Simulation summary

GGA-PBEsol gives CaAl2C2 (space group P-3m1) (remark: without LO-TO splitting) a maximum zone-center phonon frequency (no LO-TO splitting) of 593 cm^-1.
HSE gives CsPtBr3 (space group C2/m) a theoretical E_gap of 2.85 eV.
HSE gives BeH2 (space group I-42d) a theoretical E_gap of 5.86 eV.
r²SCAN+rVV10 gives KPdTlAs2 (space group Cmcm) a theoretical E_gap of 0.19 eV.
r²SCAN+rVV10 gives ScRhGe (space group Pnma) a theoretical E_gap of 0.00 eV.
r²SCAN predicts that Cs6WO6 (space group R-3) has a wave-like tunneling fraction of the lattice thermal conductivity at 300 K calculated with r2SCAN of 14 %, a mean fractional phonon linewidth ⟨Γ/ω⟩ at T = 300 K from r²SCAN of 3.6 %, a r2SCAN Boltzmann-transport lattice thermal conductivity κl along the best-conducting direction at 300 K of 1.38 W m⁻¹ K⁻¹, a Λ50 at 300 K (phonon BTE, r2SCAN) of 15.6 nm, a lattice contribution to the thermal conductivity at 300 K (directional average, single isotope per element, r2SCAN + BTE) of 1.24 W m⁻¹ K⁻¹ and a four-phonon scattering fraction for heat-carrying modes at 300 K from the Boltzmann transport equation with r2SCAN of 8 %.
r²SCAN predicts that CsNaLi3Cl5 (space group Amm2) (remark: without LO-TO splitting) has a maximum zone-center phonon frequency (no LO-TO splitting) of 404 cm^-1.
phonons at Γ and the response to a field (PBEsol) predicts that TlHoS2 (space group R-3m) (temperature: 300, carriers: holes, doping: 19) has a static dielectric constant εs (AMSET input) of 23.8 and an effective polar-optical-phonon (POP) energy of 26 meV.
GGA-PBEsol predicts that RbKSn4 (space group F-43m) (compare: mixture) has an electronic band gap from the PBE functional revised for solids (PBEsol) of 0.00 eV.
r²SCAN predicts that β-LiAsSe2 has a ΔHf of -0.64 eV/atom.
r²SCAN+D4 predicts that AgNO3·H2O (space group C2) has an electron DOS mass of 2.38 m_0, a minimum energy separation to the next conduction band for states near the CBM of 0.39 eV, an electron effective mass in the lightest direction of 0.72 m_0, a vertical energy gap from the conduction band edge to the next band up of 0.43 eV, a density of states effective mass of holes mdh of 10.53 m_0 and a minimum VB1–VB2 splitting over states near the VBM of 0.02 eV.
r²SCAN, of the electrons alone gives tolovkite (IrSbS) an index of refraction (n) of 3.820 and an optical birefringence of 0.000.
the Bethe-Salpeter equation (on r²SCAN's bands) gives ZrWMoO8 (space group P3m1) a total oscillator strength of the first bright excitonic transition of 0.13 per nm³, an E(S1) − E(T1) of 376.3 meV, an oscillator strength of the first bright exciton along its strongest polarization direction of 0.2 per nm³, a BSE binding energy of the lowest singlet exciton of 1.502 eV and an energy separation from S1 to the first bright excitonic state of 164 meV.
r²SCAN+rVV10 predicts that Li2YS2 (space group P63/mmc) has a mass density of 3.15 g/cm3, a signed distance to the hull of all other phases (positive above) of 61 meV/atom, an atomisation energy per atom of 4.52 eV/atom and a DOS at EF of 0.14 per eV per atom.
r²SCAN+rVV10 gives NaNbS2 (space group R3m) a cell volume per atom of 17.6 Å³/atom. In the lab, NaNbS2 (P63/mmc) shows a volume of 17.81 Å³/atom (diffraction).
DD-RSH-CAM with spin-orbit coupling gives RbNaP2O6 (space group P1) a theoretical Eg^dir − Eg (DD-RSH-CAM) of 0.03 eV.
GGA-PBEsol gives Sc2InC (space group P63/mmc) a ρ(300 K) of 31.0 μΩ-cm.
DD-r²SCANH with spin-orbit coupling gives NaIrS2 (space group P63/mmc) a theoretical E_gap of 2.07 eV.
r²SCAN predicts that Bi2Se3 (space group Cm) has a high-frequency dielectric constant of 20.34. Experiment gives Bi2Se3 (R-3m) an electronic permittivity of 29 (single crystal, in the basal plane, infrared optics).
r²SCAN gives InZrS2 (space group P63/mmc) a cell volume per atom of 23.7 Å³/atom.
r²SCAN predicts that Sn12As2P7 (space group P-3m1) has a solar absorption efficiency of a flat surface of 31 %, a −ε′/ε″ (633 nm) of 0.14, a power reflection coefficient at 633 nm of 68 %, a light transmittance τv of a layer of thickness 10 nm under daylight illumination of 9 %, a reflectance difference between polarizations at 633 nm of 1 points and a principal plasma energy ratio ħω_p,mid/ħω_p,max of 1.
r²SCAN, from the optical spectrum gives Cs2Ag3Cl (space group P-3m1) (wavelength: 633, thickness: 10) a free-carrier plasma frequency ωp of 4.33 eV.
r²SCAN gives BaCu2Si2 (space group I4/mmm) a mass density of 5.65 g/cm3, a signed distance to the hull of all other phases (positive above) of 94 meV/atom, an atomisation energy per atom of 4.09 eV/atom and a DOS at EF of 0.39 per eV per atom.
r²SCAN predicts that ScZrH6 (space group Pm-3) has a mass density of 4.23 g/cm3, a signed distance to the hull of all other phases (positive above) of 71 meV/atom, an atomisation energy per atom of 3.43 eV/atom and a DOS at EF of 0.19 per eV per atom.